DFT results

Mg₂K₃F₇ in No. 139 by HLE17 → calculated direct gap E_g,dir 9.006 eV
Ni6CuAgIn4 in I4/mmm, on the lattice of Ni6CuAgAl4 by HSEsol → mean density of states in a window of roughly ±0.4 eV centred on E_F 0.281 states/eV per atom
B3AlN4 in Amm2 by PET-OMat-S (machine-learned potential) → Debye characteristic temperature from elastic data 1344 K
AlSc₄YN₆ in No. 10 by PET-MAD-S 1.6 (machine-learned potential) (remark: without LO-TO splitting) → top zone-centre optical mode 701 1/cm
SnPSe₂ in No. 11 by SevenNet-l3i5 (machine-learned potential) → enthalpy of formation -0.18 eV/atom
NaLa2TlSe3S in P1 by HSE06 hybrid DFT → calculated VBM–CBM gap 2.16 eV
TlRb₂As in No. 38 by DFT (PBEsol) → calculated VBM–CBM gap 0.27 eV
Al₄CuNiCo₂ in No. 25 by MACE-MPA-0 (machine-learned potential) → lowest zone-centre optic mode frequency (negative when imaginary) 69.65 1/cm
CeSi₂ in No. 141 by r2SCAN meta-GGA (remark: doubtful: the result may have an error that comes from the set-up or the analysis) → mean density of states in a window of roughly ±0.4 eV centred on E_F 1.622 states/eV per atom
Bi₃AgO₆ in No. 10, on the lattice of CuBi3O6 by DFT (PBEsol) (remark: doubtful) → hole conductivity effective mass (directional harmonic mean) 3.443 m_0
GaNiCo₈Nb₂ in No. 156 by r2SCAN meta-GGA → net magnetization 0.95 Bohr magnetons per atom
ordered In₀.₅Ga₀.₅Te₀.₅S₀.₅ in No. 8, Cm order with 50% unlike pairs by r2SCAN+D3(BJ) → effective mass of electrons 0.20 m_0
scheelite-type MoBaO₄ by PET-MAD-S 1.6 (machine-learned potential) → volume 16.8 Å³ per atom; vs measured: volume = 16.67 Å³/atom (298 K, diffraction)
In₂Sc₃Y₃N₈ in No. 10 by PET-OMAD-S+D3(BJ) (machine-learned potential) → volume 12.4 Å³ per atom
Pb₄Po₃Te in No. 221 by HISS → calculated VBM–CBM gap 0.73 eV
Ti3Pt12Cu in P4/mmm by PBEsol+DMFT → maximum long-time d-shell magnetic moment in the paramagnetic phase 0.045 μB, largest instantaneous d-shell moment m_inst 1.559 μB, quasi-particle mass in units of the bare band mass 1.015
GaZn₂AlNi₃ in No. 12 by r2SCAN meta-GGA → minimum distance from Zn to its nearest neighbors 2.447 angstrom, longest center-to-vertex distance in the Zn coordination polyhedron 2.466 angstrom
Pb₂BaO₃ in No. 15, at 2 GPa by DFT (PBEsol) → calculated direct gap E_g,dir 1.889 eV
YNaK₂Cl₆ in No. 148, -1.5% biaxial strain in the (0001) plane by r2SCAN meta-GGA → strong optical absorption onset E_onset at 10 μm⁻¹ 6.041 eV, reflectance at 589 nm 6.589 %, real refractive index (589 nm) 1.691, 589 nm extinction coefficient 0.000, real refractive index (193 nm) 2.153, 193 nm extinction coefficient 0.963
Ir₃MnNb₂ in No. 65, spins parallel by DFT-LDA (remark: doubtful) → volume 14.2 Å³ per atom
C₂I₄O₂Pt₂ in No. 15, -2.25% biaxial strain in the (001) plane by rVV10 → volume 27.9 Å³ per atom
Li₂TeS₄ in No. 121 by vdW-DF2 (remark: doubtful) → hole conductivity effective mass (directional harmonic mean) 0.713 m_0
CdI2-type HfSe₂, +3% uniaxial strain along [0001], other dimensions held by MACE-MPA-0+D3(BJ) (machine-learned potential) → total energy per atom referenced to zero strain 1.823 meV/atom, uniaxial normal stress (compression negative) 0.696 GPa
MoCo₄Ta₅ in No. 123 by r2SCAN+rVV10 → calculated VBM–CBM gap 0.00 eV